PBEsol predicts that ordered TiSi0.5Ge0.5 (P2/m, monoclinic) (-3.6% uniaxial strain along [100], other dimensions held) has a DOS near EF (about ±0.2 eV) of 0.538 states/eV per atom, a ΔE vs. the undeformed cell of 14.25 meV atom⁻¹ and a σ_uniaxial (tensile > 0) of -8.638 GPa.
PBEsol predicts that CaTiFe4 (F-43m, cubic) (remark: doubtful) has a DOS near EF (about ±0.2 eV) of 0.725 states/eV per atom, a spin polarization near the Fermi level of 19.72 % and a maximum spin magnetic moment on a single atom of 1.707 μ_B.
PBEsol gives VCo3N (Pm-3m) (+1.5% biaxial strain in the (001) plane, other dimensions held) a DOS near EF (about ±0.2 eV) of 1.142 states/eV per atom, a spin polarization near the Fermi level of 36.21 % and a maximum spin magnetic moment on a single atom of 1.308 μ_B.
PBE gives RuNiCo3 (I4mm, tetragonal) (on the lattice of RuNiAl3) a DOS near EF (about ±0.2 eV) of 1.247 states/eV per atom, a spin polarization near the Fermi level of -51.95 %, a maximum spin magnetic moment on a single atom of 1.992 μ_B, a ħω_p (directional average) of 4.194 eV, an ab-plane unscreened plasma frequency of 4.150 eV and a c-axis Drude plasma frequency of 4.280 eV.
PBE predicts that Heusler AuCuZn2 (Fm-3m) has a DOS near EF (about ±0.2 eV) of 0.245 states/eV per atom and a ⟨vF⟩ of 13.64 10⁵ m/s.
PBEsol predicts that BaSrMo2O6 (P4/mmm) (remark: doubtful) has a DOS near EF (about ±0.2 eV) of 0.354 states/eV per atom.
PBEsol gives ordered InSb0.8As0.2 (R3m, rhombohedral) (on the lattice of Ga5Sb4As) (remark: doubtful) a DOS near EF (about ±0.2 eV) of 0.023 states/eV per atom.
PBEsol gives BaWO3 (Pm-3m) a DOS near EF (about ±0.2 eV) of 0.328 states/eV per atom.
rVV10 predicts that HgAlO2 (R-3m, rhombohedral) has a DOS near EF (about ±0.2 eV) of 0.374 states/eV per atom and a ⟨vF⟩ of 3.589 10⁵ m/s.
PBE+D3(BJ) gives beta′-AgZn (Pm-3m, cubic) a DOS near EF (about ±0.2 eV) of 0.239 states/eV per atom, a ⟨vF⟩ of 14.31 10⁵ m/s, a Hill shear modulus of 29.11 GPa, a VRH Young's modulus of 80.33 GPa, a C11 of 119.7 GPa and a C12 of 107.0 GPa. As measured, it has a C11 of 101.9 GPa (ultrasonic pulse-echo data of Matsuo 1980).
PBE gives GeIn2S2Te2 (I-4m2, tetragonal) (remark: doubtful) a DOS near EF (about ±0.2 eV) of 0.262 states/eV per atom.
LDA predicts that In2NAs (R3m, rhombohedral) (+2% uniaxial strain along [0001]) has a DOS near EF (about ±0.2 eV) of 0.161 states/eV per atom.
WC predicts that NiSi (Pmmn) (+0.5% uniaxial strain along [010]) has a DOS near EF (about ±0.2 eV) of 0.274 states/eV per atom and a ⟨vF⟩ of 5.865 10⁵ m/s.
LDA gives CaHfNi2C2 (P-4m2) (-2% biaxial strain in the (001) plane) a DOS near EF (about ±0.2 eV) of 0.400 states/eV per atom and a ⟨σ∥⟩ (tension positive) of -9.147 GPa.
MS2 gives Mn6InSb (P-6m2, hexagonal) (spins alternating (0001) planes) a DOS near EF (about ±0.2 eV) of 0.532 states/eV per atom and a maximum spin magnetic moment on a single atom of 2.149 μ_B.
LAK gives ordered Hf0.5Ti0.5Ge (Pmma, orthorhombic) (+1.5% biaxial strain in the (001) plane) a DOS near EF (about ±0.2 eV) of 0.464 states/eV per atom.
PBE gives Mo3Ru5 (Pmm2, orthorhombic) (-3% biaxial strain in the (001) plane) a DOS near EF (about ±0.2 eV) of 1.018 states/eV per atom, a ΔE vs. the undeformed cell of 45.27 meV atom⁻¹ and a ⟨σ∥⟩ (tension positive) of -17.03 GPa.
LDA predicts that Ni5Zn4Ga (P4/m, tetragonal) has a DOS near EF (about ±0.2 eV) of 0.534 states/eV per atom.
PBEsol gives Ni3Sb (Pmmn) a DOS near EF (about ±0.2 eV) of 0.717 states/eV per atom.
PBE predicts that rock-salt zirconium(III) nitride (+2% uniaxial strain along [110], other dimensions held) has a DOS near EF (about ±0.2 eV) of 0.333 states/eV per atom and a ⟨vF⟩ of 10.06 10⁵ m/s.
r²SCAN gives titanium(II) chloride (TiCl2) (P-3m1, trigonal) (at 1 GPa) a DOS near EF (about ±0.2 eV) of 0.635 states/eV per atom.
optB88-vdW predicts that Pd2Au (Cmcm, orthorhombic) (at 8 GPa) has a DOS near EF (about ±0.2 eV) of 1.199 states/eV per atom.
PBEsol predicts that VMoN2 (R-3m, rhombohedral) (on the lattice of ZrMoN2) has a DOS near EF (about ±0.2 eV) of 1.015 states/eV per atom, a ⟨vF⟩ of 2.783 10⁵ m/s, a spin polarization near the Fermi level of 46.24 % and a maximum spin magnetic moment on a single atom of 1.485 μ_B.
PBEsol gives Zr3Ag3Hg2 (Pmm2) (at 8 GPa) a DOS near EF (about ±0.2 eV) of 0.606 states/eV per atom.
LDA predicts that WHfSe2Te2 (P-6m2, hexagonal) has a DOS near EF (about ±0.2 eV) of 0.362 states/eV per atom.
RPBE predicts that HfTi3N2 (Amm2) has a DOS near EF (about ±0.2 eV) of 0.503 states/eV per atom.
r²SCAN gives HfNbN2 (P-6m2, hexagonal) a DOS near EF (about ±0.2 eV) of 0.340 states/eV per atom and a ⟨vF⟩ of 4.592 10⁵ m/s.
LDA gives D019 YAl3 (P63/mmc) (-3.6% biaxial strain in the (0001) plane, other dimensions held) a DOS near EF (about ±0.2 eV) of 0.432 states/eV per atom and a ⟨σ∥⟩ (tension positive) of -7.250 GPa.
PW91 gives SnHg3S4 (P4/mmm) a DOS near EF (about ±0.2 eV) of 0.258 states/eV per atom.
PBEsol+D3(BJ) predicts that CuSb2GaSe5 (P3m1, trigonal) has a DOS near EF (about ±0.2 eV) of 0.203 states/eV per atom.
PBE gives HfMoN2 (P-3m1, trigonal) (-3% biaxial strain in the (10-10) plane, other dimensions held) a DOS near EF (about ±0.2 eV) of 0.285 states/eV per atom, a ΔE vs. the undeformed cell of 50.51 meV atom⁻¹ and a ⟨σ∥⟩ (tension positive) of -25.96 GPa.
SCAN gives Sn2GePb (P3m1, trigonal) (-3% uniaxial strain along [0001], other dimensions held) a DOS near EF (about ±0.2 eV) of 0.158 states/eV per atom, a ⟨vF⟩ of 4.027 10⁵ m/s and a σ_uniaxial (tensile > 0) of -2.757 GPa.